Formula; Space group; System; Method; Remark; Result; lab value
trigonal AlB2P3; No. 156; external pressure of 10 GPa; DFT (PBEsol); -; electrical resistivity at 300 K 86 μΩ cm; -
cubic ScZrRuPt; No. 216; (001) biaxial strain, ε_∥ = +2%, ε_⊥ = 0; r2SCAN meta-GGA; -; "DOS within ~0.2 eV of E_F 0.697 states/eV per atom; average v_F 4.570 10⁵ m/s; strain energy per atom 14.07 meV per atom; mean biaxial stress (tension positive) 6.138 GPa"; -
Rb2NaInF6; I4/m; -; HSE06 hybrid DFT; -; volume 17 Å3/atom; -
hexagonal Sc2TeSe; No. 194; -; SCAN; -; DOS within ~0.2 eV of E_F 0.394 states/eV per atom; -
rhombohedral WSSe; No. 160; +1% equibiaxial strain in (0001); rev-vdW-DF2; -; volume 20 Å3/atom; -
tetragonal SrTiPt2Ga; No. 119; -; PET-MAD-S 1.6 (machine-learned potential); -; wavenumber of the lowest-lying optical phonon at the Brillouin zone centre (negative if imaginary) 100.8 1/cm; -
tetragonal ReSn4; No. 139; -; DFT (PBEsol); -; bulk elastic modulus 81 GPa; -
trigonal In2SbAs; No. 156; -; HSE06 hybrid DFT; -; calculated VBM–CBM gap 0.0 eV; InAs0.50Sb0.50 (alloy, zinc blende, F-43m): band gap 0.11 eV (film, 5 K, magneto-infrared transmission)
tetragonal TiAlC2; No. 123; -; PET-OMat-S (machine-learned potential); without LO-TO splitting; highest optical phonon frequency at Γ 626 1/cm; -
orthorhombic Al3NPAs; No. 44; -; DFT (PBEsol); -; calculated direct gap E_g,dir 0.429 eV; -
tetragonal Pt2CuIn; No. 139; -; DFT (PBEsol); -; "wavenumber of the lowest-lying optical phonon at the Brillouin zone centre (negative if imaginary) 98.90 1/cm; basal-plane ρ_e-ph at 300 K 4.445 μΩ cm; 300 K lattice-scattering resistivity along c 2.616 μΩ cm; λ_ep 0.146; electron mean free path at 300 K 30.09 nm"; -
tetragonal TaTe4; No. 124; -; r2SCAN meta-GGA; -; volume 30 Å3/atom; TaTe4 (P4cc): volume 28.89 Å³/atom (diffraction)